Hf₃Ge₂ (space group P4/mbm, tetragonal), point defect Co_Hf (4-fold site), 1 in every 18 substituted by r²SCAN => electronic density of states near the Fermi level (within about 0.4 eV) 0.535 states/eV per atom, spin polarization around the Fermi energy 0.21 %, net spin magnetization integrated over the cell 1.859 μB, highest spin moment of any atom 1.957 μB
In₆TeO₁₂ (space group R3̄, rhombohedral) by r²SCAN => a 9.489 Å, c-axis length 9.033 Å [experiment: a = 9.441, c = 8.994 Å (powder, cell quoted from ICSD 245526)]
RhMg₂ (space group P6̄2m, hexagonal), (101̄0) slab, 12.9 Å thin film by r²SCAN => electronic density of states near the Fermi level (within about 0.2 eV) 0.317 states/eV per atom
Ti2Mo5 (space group R-3m), Pb substituting for Mo (site 2 of 3), 1 in 20 by PBEsol => electronic density of states near the Fermi level (within about 0.4 eV) 0.806 states/eV per atom